Calculated properties

BaAg₂In₅ [Immm] | r2SCAN | rigidity modulus 24 GPa | modulus of elasticity in tension 61 GPa
Ca4SbAsO [I4mm] | the RPA on the volume (on r²SCAN's orbitals) | RPA atomic volume 24.20 A^3/atom
Y₁₂MgCo₅ [Immm] | r2SCAN | ΔHf -0.07 eV/atom
half-Heusler TiPdGe | r2SCAN | magnetic moment 0.00 μB/atom
La₂NiGa [Amm2], NM calculation | r2SCAN | ΔHf -0.44 eV/atom
Sr₂SeCl₂ [P3̄m1] | diffusion Monte Carlo on cohesion (with LDA's fixed nodes, against r²SCAN) | change in cohesive energy on going from DFT to diffusion QMC 0.04 eV/atom
GaN, NM calculation | r2SCAN | mean atomic volume 11.4 A^3/atom [experimental value: GaN (P63mc): volume 11.52 Å³/atom (diffraction)]
SrPd₄Si [P6/mmm] | r2SCAN | bulk modulus 113 GPa
Ti₃Mo₃B₄ [Amm2] | r2SCAN | ΔHf -0.72 eV/atom
orthorhombic perovskite TbFeO₃ | HSE06 | HSE06 mean altermagnetic band splitting 0.015 eV
HfTa₂B₄ [Immm], (114) surface | r2SCAN | WF 3.85 eV
K₂NaCl₃ [P3̄m1] | diffusion Monte Carlo on cohesion (with LDA's fixed nodes) | DMC cohesive energy 3.36 eV/atom